Within GGA-PBEsol, monoclinic Mo2WRu3Ni6 in C2/m, No. 12 (-3.6% biaxial strain in the (001) plane, other dimensions held) (remark: without LO-TO splitting) is found to have a highest zone-center phonon of 315 cm⁻¹. Ta3Zn in Pm-3n was studied in GGA-PBEsol, where its volume equals 16.7 Å³ per atom. Within r²SCANh+SOC, triclinic CaZn3Bi2N6 in P1, No. 1 is found to have a volume of 14.6 Å³ per atom. Within HISS, monoclinic SiO2 in Cc, No. 9 is found to have a theoretical smallest direct gap of 8.511 eV. As measured, SiO2 (P42/mnm) has an optical gap of 8.75 eV (single crystal, 290 K, optical absorption threshold). tetragonal CuAgHgSiTe4 in I-4, No. 82 was studied in HSE06 hybrid DFT, where its density equals 6.331 g/cm³, its mean distance to the nearest neighbour equals 2.616 Å, its lattice constant a equals 6.255 Å, its lattice constant c equals 12.21 Å, its mean distance from Cu to its 4 nearest neighbours equals 2.593 Å and its mean distance from Ag to its 4 nearest neighbours equals 2.772 Å. Within GGA-PBEsol, orthorhombic CaAuLi in Imm2, No. 44 (remark: without LO-TO splitting) is found to have a highest zone-center phonon of 369 cm⁻¹. tetragonal BaLaHf2O5 in P4/mmm, No. 123 was studied in GGA-PBEsol, where its density of states within about 0.2 eV of the Fermi level equals 0.199 states/eV per atom, its shear modulus (Hill average) equals 87.04 GPa, its Young's modulus (Hill average) equals 219.4 GPa, its elastic constant C11 equals 378.0 GPa, its elastic constant C12 equals 111.2 GPa and its elastic constant C13 equals 64.05 GPa. Within GGA-PBEsol, FrOsF6 in R-3m is found to have a bulk modulus of 12 GPa. Within GGA-PBEsol, tetragonal Mg2CoPtCu4 in I4/mmm, No. 139 (remark: not the ground state) is found to have a magnetic moment of 0.11 μB per atom. Within Stillinger-Weber (force field), Cd2Zn2SSe3 in P3m1 (remark: without LO-TO splitting) is found to have a highest zone-center phonon of 421 cm⁻¹. Within HSEsol, Sb2O3 in P21/c is found to have a theoretical band gap of 3.26 eV. As measured, Sb2O3 (phase not stated) has a band gap of 4.2 eV. Within r2SCAN meta-GGA, cubic TiNiCuAl in F-43m, No. 216 (at 12 GPa) is found to have a density of states within about 0.2 eV of the Fermi level of 0.449 states/eV per atom and a mean Fermi velocity of 3.374 10⁵ m/s.